{"formula": "wurtzite-derived Zn₃MoN₄", "xc": "SCAN0", "calculated widest gap near the Fermi level [eV]": 4.176, "calculated gap between filled and empty levels [eV]": 4.176}
{"formula": "diantimony trisulfide", "sg": "P1̄, #2", "xc": "HSE06+D3(BJ)", "calculated widest gap near the Fermi level [eV]": 2.311, "calculated gap between filled and empty levels [eV]": 2.311, "experiment": "Sb2S3 (orthorhombic, Pnma): band gap 1.72 eV (298 K, direct)"}
{"formula": "Mg3CdZn2S6", "sg": "Cm", "xc": "LDA", "calculated widest gap near the Fermi level [eV]": 1.980, "calculated gap between filled and empty levels [eV]": 1.980}
{"formula": "InGaMgO₄", "sg": "R3m, #160", "xc": "SCAN", "calculated widest gap near the Fermi level [eV]": 2.638, "calculated gap between filled and empty levels [eV]": 2.638}
{"formula": "Bi₂Se₃O₁₀", "sg": "C2/c, #15", "case": "P dopant on an O site (PO) (site 4 of 5), 1 in every 20 substituted", "xc": "HSE06", "calculated widest gap near the Fermi level [eV]": 2.312, "calculated gap between filled and empty levels [eV]": 2.312, "net spin moment of the cell [μB]": 1, "largest spin moment on one atom [μB]": 0.481}
{"formula": "Ba₃SrFe₂O₉", "sg": "P3̄m1, #164", "case": "neutral Fe vacancy (VFe), supercell of 45 atoms", "xc": "r2SCAN+rVV10", "remark": "not the ground state", "calculated widest gap near the Fermi level [eV]": 0.923, "calculated gap between filled and empty levels [eV]": 0.000}
{"formula": "Cs₂ThH₂S₄", "sg": "P1̄, #2", "case": "Se dopant on a S site (SeS) (next to 2 Th), 1 in every 16 substituted", "xc": "HISS", "remark": "doubtful: the cell isn't fully relaxed", "calculated widest gap near the Fermi level [eV]": 3.741, "calculated gap between filled and empty levels [eV]": 3.741}
{"formula": "ordered SrS₀.₂Se₀.₈", "sg": "I4/mmm, #139", "case": "neutral Sr vacancy (VSr) (next to 4 S and 2 Se), supercell of 30 atoms", "xc": "r2SCAN", "remark": "doubtful: the moment doesn't fit the electron count, so bands are partly filled on this k-mesh", "calculated widest gap near the Fermi level [eV]": 2.426, "calculated gap between filled and empty levels [eV]": 0.000}
{"formula": "dicesium manganese tetrachloride", "sg": "C2/m, #12", "case": "Fe dopant on a Mn site (FeMn), 1 in every 4 substituted", "xc": "PBEsol", "remark": "doubtful", "calculated widest gap near the Fermi level [eV]": 1.001}
{"formula": "Li₂BeSiSe₄", "sg": "I4̄, #82", "case": "Zn dopant on a Li site (ZnLi) (site 1 of 2), 10% Zn doping", "xc": "HSE06", "calculated widest gap near the Fermi level [eV]": 3.484, "calculated gap between filled and empty levels [eV]": 0.000}
{"formula": "Ga3Al2BAs6", "sg": "C2", "case": "Si substituting for B, 25% Si", "xc": "HSE06", "calculated widest gap near the Fermi level [eV]": 1.634, "calculated gap between filled and empty levels [eV]": 0.000}
{"formula": "ramsdellite titanium(IV) oxide", "case": "Se dopant on an O site (SeO) (site 1 of 2), 1 in every 16 substituted", "xc": "GFN1-xTB (tight binding)", "remark": "doubtful", "calculated widest gap near the Fermi level [eV]": 0.592, "experiment": "undoped TiO2 (I41/amd): band gap 3.17 eV (powder, 295 K, diffuse reflectance)"}
{"formula": "Cd₂ZnS₂Te", "sg": "P3m1, #156", "xc": "HSE03", "calculated widest gap near the Fermi level [eV]": 1.074, "calculated gap between filled and empty levels [eV]": 1.074}
{"formula": "half-Heusler TiPtGe", "case": "Lu dopant on a Pt site (LuPt), 25% Lu doping", "xc": "RS-DDH", "remark": "doubtful: the moment doesn't fit the electron count, so bands are partly filled on this k-mesh", "calculated widest gap near the Fermi level [eV]": 0.460, "calculated gap between filled and empty levels [eV]": 0.000, "net spin moment of the cell [μB]": 0.786, "largest spin moment on one atom [μB]": 0.135}
{"formula": "KTlI₂", "sg": "R3̄m, #166", "case": "Pb dopant on a Tl site (PbTl), 1 in every 7 substituted", "xc": "HSEsol", "calculated widest gap near the Fermi level [eV]": 2.656, "calculated gap between filled and empty levels [eV]": 0.719, "net spin moment of the cell [μB]": 1, "largest spin moment on one atom [μB]": 0.264}
{"formula": "NaTlS₃", "sg": "Cm, #8", "case": "P dopant on a S site (PS) (next to 2 S), 1 in every 18 substituted", "xc": "HSE06", "calculated widest gap near the Fermi level [eV]": 1.345, "calculated gap between filled and empty levels [eV]": 1.345, "net spin moment of the cell [μB]": 1, "largest spin moment on one atom [μB]": 0.257}
{"formula": "iron trialuminide", "sg": "P4₂/mnm, #136", "case": "Os dopant on a Fe site (OsFe), 1 in every 8 substituted", "xc": "HSE06", "calculated widest gap near the Fermi level [eV]": 0.655, "calculated gap between filled and empty levels [eV]": 0.655}
{"formula": "Sn2Ge2S3Se5", "sg": "P3m1", "xc": "HSE06+D3(BJ)", "calculated widest gap near the Fermi level [eV]": 0.420, "calculated gap between filled and empty levels [eV]": 0.420}
{"formula": "ScNbO4", "sg": "Pnc2", "case": "Hf substituting for Nb, 1 in 4", "xc": "mBEEF", "calculated widest gap near the Fermi level [eV]": 3.667, "calculated gap between filled and empty levels [eV]": 0.000, "experiment": "undoped ScNbO4 (monoclinic wolframite-type, P2/c): band gap 4.8 eV (powder, UV-vis diffuse reflectance)"}
{"formula": "Ag₄HgGe₂S₇", "sg": "Cc, #9", "case": "Bi dopant on a S site (BiS) (site 2 of 7), 1 in every 14 substituted", "xc": "M05-2X", "remark": "doubtful: a missing or small moment may come from starting with too little spin, or none", "calculated widest gap near the Fermi level [eV]": 0.742, "calculated gap between filled and empty levels [eV]": 0.000, "net spin moment of the cell [μB]": 0.000, "largest spin moment on one atom [μB]": 0.000}
{"formula": "RbSrSb", "sg": "P4/nmm", "case": "Bi substituting for Sb, 1 in 8", "xc": "HSE06", "calculated widest gap near the Fermi level [eV]": 1.720, "calculated gap between filled and empty levels [eV]": 1.720}
{"formula": "silver aluminium oxide", "sg": "Pna2₁, #33", "xc": "HSE06", "calculated widest gap near the Fermi level [eV]": 2.386, "calculated gap between filled and empty levels [eV]": 2.386, "experiment": "optical gap 2.8 eV (give or take 0.1, at an unstated temperature, by diffuse reflectance, on a powder)"}
{"formula": "strontium tungsten oxide", "sg": "C2/c, #15", "xc": "HSE06", "calculated widest gap near the Fermi level [eV]": 6.172, "calculated gap between filled and empty levels [eV]": 6.172}
{"formula": "zircon-type lutetium vanadate", "case": "Nb dopant on a Lu site (Nb(Lu)), 1 in every 6 substituted", "xc": "HSE06", "calculated widest gap near the Fermi level [eV]": 3.677, "calculated gap between filled and empty levels [eV]": 0.646, "experiment": "undoped LuVO4 (I41/amd): band gap 3.8 eV (single crystal)"}